Compound  Space group  Functional  Largest on-site spin moment [Bohr magnetons]  experiment
rutile cobalt fluoride  -  GGA-PBEsol  2.559  ordered moment 2.57 μB (rutile, powder, for Co, neutron diffraction)
Cs4CdNi3F12  R-3m  LAK  1.765  -
Al1 Fe1 O3  R3̄  GGA-PBEsol  3.870  -
Ba4 O8 Ta1 V1  C2/m  PBE+U  1.760  -